| formula | symmetry | system | measured | method | remark | result |
|---|---|---|---|---|---|---|
| PdAgCu2 | #123 | - | - | DFT-PBE | - | density of states within about 0.2 eV of the Fermi level 0.292 states/eV per atom |
| Nb2CSi | #59 | - | - | LAK | - | density of states within about 0.2 eV of the Fermi level 0.489 states/eV per atom |
| NbMoSe4 | #11 | - | - | DFT-PBE | - | density of states within about 0.4 eV of the Fermi level 0.398 states/eV per atom |
| CaCuFe4O8 | #160 | - | - | PET-OMat-S (machine-learned potential) | - | shear modulus (Hill average) 57.33 GPa; Young's modulus (Hill average) 150.5 GPa; elastic constant C11 226.1 GPa; elastic constant C12 100.4 GPa; elastic constant C13 82.27 GPa; elastic constant C33 224.7 GPa |
| trigonal Te | P3121 | +2% biaxial strain in the (0001) plane, other dimensions held | - | PET-OMat-S (machine-learned potential) | - | energy relative to the unstrained cell 3.284 meV/atom; mean in-plane stress, positive in tension 0.649 GPa |
| Cd2CrMnO5 | Ima2 | - | - | PBE+U | - | lattice constant a 14.97 Å; lattice constant b 5.517 Å; lattice constant c 5.597 Å |
| Nb2S5 | #12 | - | - | DFT-PBEsol | - | volume 24.4 Å³/atom |
| Ni20B6Sn3 | #225 | -1.5% axial strain in the [111] direction | unstrained Ni20B6Sn3 (Fm-3m): volume = 10.26 Å³/atom (diffraction) | PET-OMat-S (machine-learned potential) | - | volume 10.4 Å³/atom |
| KMgNiF6 | #74 | - | - | PBE+U | - | lattice constant a 7.146 Å; lattice constant b 7.352 Å; lattice constant c 10.20 Å |
| GaTe | - | 2D sheet | - | PET-OMat-S (machine-learned potential) | without LO-TO splitting | highest zone-center phonon 268 cm-1 |
| Nb4BPTe2 | #164 | (0001)-plane biaxial strain: +1.5% | - | DFT-PBE | - | density of states within about 0.2 eV of the Fermi level 0.559 states/eV per atom; energy relative to the unstrained cell 3.306 meV/atom; mean in-plane stress, positive in tension 2.220 GPa |
| ordered CdS0.2Te0.8 | #160 | - | - | DFT-r2SCAN | - | hole mass (harmonic mean over directions) 0.224 m_e |